Computed values

| Formula | Space group | System | experimental value | Method | Remark | Result |
|---|---|---|---|---|---|---|
| Sc4Pd3Ga | R-3m | neutral Pd vacancy, site 6c at 0 0 0.25, Pd-rich | - | DFT (r2SCAN) | - | formation energy before geometry optimization 2.23 eV; net magnetic moment change Δμ 0.0 μ_B |
| BaDy2O5Pd | P4/mbm | Dy-site vacancy | - | hybrid DFT (HSE06) | further charges may be stable; 4f levels left out | charge-state transition level (-/3-) referenced to the VBM 0.68 eV; charge-state transition level (-/3-) under the CBM 3.21 eV |
| Ag2MgSe4Sn | I-42m | (001) facet, outermost layer a half layer of Ag, subsurface 2 Se | - | r²SCAN+rVV10 | - | surface energy 0.34 J/m^2 |
| GaSc3Te6 | Cmc21 | interstitial Sc, in the growth that favours it most | - | r²SCAN+rVV10 with HSE06 band edges | further charges may be stable | ΔEf(q = +3) with the Fermi energy at the VBM 1.12 eV; ΔEf(q = +2) with the Fermi energy at the VBM 1.23 eV; ΔEf(q = +1) with the Fermi energy at the VBM 1.90 eV |
| CoO6RuSr3 | C2/c | (001) facet, outermost layer Sr, subsurface O, from the bulk band edges | - | r²SCAN+U | - | VBM depth below vacuum 2.79 eV |
| Cd2SeTe2Zn | Cmc21 | H interstitial defect, in the growth that favours it most | - | r²SCAN+rVV10 with HSE06 band edges | - | defect formation energy E^f for a mid-gap Fermi level 1.96 eV |
| Mg6O8Sn | Fm-3m | Mg antisite on the Sn site | - | r²SCAN with HSE06 band edges | further charges may be stable; The perfect crystal gains by a distortion that a defect or a carrier set off in another calculation, so it is probably unstable at 0 K, and these numbers are for the undistorted form | zero-phonon line (ZPL) for electron capture at q = -1 2.98 eV; lattice relaxation energy for electron capture by the -1 charge state 1.22 eV; average vibrational quantum for electron capture by a centre of charge -1 65 meV; lower limit of the Huang-Rhys parameter for electron capture at q = -1 18.8; classical nonradiative multiphonon (NMP) barrier for electron capture in charge state -1 0.64 eV; Eem (radiative e⁻ capture, initial charge -1) 1.76 eV |
| GeMg2P4Sn | I-4 | Ge-site vacancy | - | r²SCAN with HSE06 band edges | - | charge-state transition level (2+/+) referenced to the VBM 0.44 eV; charge-state transition level (2+/+) under the CBM 1.83 eV; charge-state transition level (+/0) referenced to the VBM 0.54 eV; donor ionization energy (+/0) 1.74 eV; charge-state transition level (0/2-) referenced to the VBM 1.79 eV; charge-state transition level (0/2-) under the CBM 0.48 eV |
| NiRuSc | Imma | (101) facet, outermost layer Ni, subsurface Sc | - | DFT (r2SCAN) | - | work function φ 3.36 eV |
| CsYbS2 | R-3m | (10-11) surface, ending in half a plane of Cs over S | - | r²SCAN+rVV10 | - | local moment on the ytterbium atoms nearest the surface 0.74 μ_B |
| NaNpO2(CO3) | Pmn21 | (110) surface, ending in Na over O, from the bulk band edges | - | DFT (r2SCAN) | - | VBM depth below vacuum 5.91 eV |
| Cl18Nb6Tl2V | R-3 | (10-11) facet, outermost layer Cl, subsurface 2 Cl, from the bulk band edges | - | r²SCAN+U | - | VBM depth below vacuum 4.97 eV |
| LaNNiP | P4/nmm | (101) facet, outermost layer La, subsurface Ni | - | DFT (r2SCAN) | - | surface energy 1.52 J/m^2 |
| BaCuSeF | P4/nmm | (101) surface, ending in Ba over CuF, from the bulk band edges | BaCuSeF (P4/nmm): ionisation energy 5.17 eV (film, XPS/UPS) | DFT (r2SCAN) | - | VBM depth below vacuum 2.15 eV |
| orthorhombic-I HfO2 | Pbca | C-on-O substitution, site 8c at 0.13 0.71 0.37 | - | r²SCAN with HSE06 band edges | - | zero-phonon line (ZPL) for electron capture at q = +3 3.14 eV; lattice relaxation energy for electron capture by the +3 charge state 1.10 eV; Eem (radiative e⁻ capture, initial charge +3) 2.04 eV; free-to-bound emission linewidth at 300 K (electron capture in charge state +3) 0.75 eV |
| FeIr3 | I4/mmm | (112) facet, outermost layer FeIr3, subsurface FeIr3 | - | DFT (r2SCAN) | - | work function φ 5.23 eV |
| BaSr3O4 | Cmmm | Sr vacancy, site 4f at 0.25 0.25 0.5 | - | hybrid DFT (HSE06) | further charges may be stable | acceptor ionization energy (0/-) 0.49 eV; charge-state transition level (0/-) under the CBM 3.68 eV; charge-state transition level (-/2-) referenced to the VBM 0.63 eV; charge-state transition level (-/2-) under the CBM 3.54 eV |
| Li2RhAl | F-43m | (110) surface, ending in Li2RhAl over Li2RhAl | - | DFT (r2SCAN) | - | surface energy 1.18 J/m^2 |
| Al2NTi6 | P-3m1 | (10-11) facet, outermost layer 2 Ti, subsurface TiAl | - | DFT (r2SCAN) | - | work function φ 3.69 eV |
| CaMgO6Si2 | C2/c | (110) facet, outermost layer O, subsurface Ca | - | DFT (r2SCAN) | - | surface energy 0.91 J/m^2 |
| Ba4F17La3 | P1 | Y-on-Ba substitution, site 1a at 0.43 0.84 0.7 | - | r²SCAN with HSE06 band edges | - | E_ZPL (hole capture, initial charge 0) 7.10 eV; relaxation energy for hole capture in charge state 0 1.65 eV; average phonon energy for hole capture in charge state 0 30 meV; Huang–Rhys factor S (lower bound, hole capture, q = 0) 55.3; classical energy barrier for hole capture by multiphonon emission at charge 0 4.51 eV; Eem (radiative h⁺ capture, initial charge 0) 5.45 eV |
| CaB12H12 | C2/c | H vacancy, site 8f at 0.23 0.46 0.4 | - | r²SCAN with HSE06 band edges | further charges may be stable | charge-state transition level (+/0) referenced to the VBM 2.61 eV; donor ionization energy (+/0) 3.77 eV; acceptor ionization energy (0/-) 5.01 eV; charge-state transition level (0/-) under the CBM 1.37 eV |
| Ba3Zn4Ge4 | Immm | (010) surface, ending in Ba3Zn4Ge4 over Ba3Zn4Ge4 | - | DFT (r2SCAN) | - | mean of the two principal surface stresses (tension positive) 0.3 N/m |
| chalcopyrite AgInS2 | - | interstitial Ag | - | r²SCAN with HSE06 band edges | - | charge-state transition level (+/0) referenced to the VBM 1.44 eV; donor ionization energy (+/0) 0.02 eV |
| ClDyMoO4 | C2/m | Mo antisite on the Dy site | - | r²SCAN with HSE06 band edges | - | zero-phonon line (ZPL) for electron capture at q = +1 2.08 eV; lattice relaxation energy for electron capture by the +1 charge state 0.74 eV; average vibrational quantum for electron capture by a centre of charge +1 65 meV; lower limit of the Huang-Rhys parameter for electron capture at q = +1 11.4; classical nonradiative multiphonon (NMP) barrier for electron capture in charge state +1 0.61 eV; Eem (radiative e⁻ capture, initial charge +1) 1.34 eV |
| ScNiSi | Pnma | (001) surface, ending in Sc over Si | - | DFT (r2SCAN) | - | perpendicular relaxation of the outermost scandium atoms away from the slab's central plane -0.20 Å |
| Hf2SSe3 | P-3m1 | - | - | r²SCAN+rVV10 | - | computed electronic band gap of a single layer 0.99 eV; computed monolayer band gap with spin-orbit coupling 0.83 eV |
| L12 FePt3 | Pm-3m | Cu as a dilute alloying solute | - | DFT (r2SCAN) | it replaces Fe; with a chemical potential of -0.96 eV for the replaced atom | solution energy referenced to the solute's elemental chemical potential -0.30 eV |
| SrCuScS3 | Cmcm | F on S's site, site 8f at 0 0.37 0.56, in the growth that favours it most | - | r²SCAN with HSE06 band edges | - | ΔEf(q = +1) with the Fermi energy at the VBM 0.43 eV; ΔEf(q = 0) with the Fermi energy at the VBM 2.28 eV; ΔEf(q = -1) with the Fermi energy at the VBM 4.83 eV |
| Mg2CdSe3 | Cc | interstitial H, in the growth that favours it most | - | r²SCAN+rVV10 with HSE06 band edges | - | ΔEf(q = +1) with the Fermi energy at the VBM 0.30 eV; ΔEf(q = 0) with the Fermi energy at the VBM 2.71 eV; ΔEf(q = -1) with the Fermi energy at the VBM 3.92 eV |
| Cu2Te3Ti | C2/m | Al-on-Ti substitution | - | hybrid DFT (HSE06) | - | acceptor ionization energy (0/-) 0.01 eV; charge-state transition level (0/-) under the CBM 0.38 eV |
| Au4Mn | I4/m | (110) facet, outermost layer Au, subsurface Au and Mn | - | DFT (r2SCAN) | - | surface energy 1.20 J/m^2 |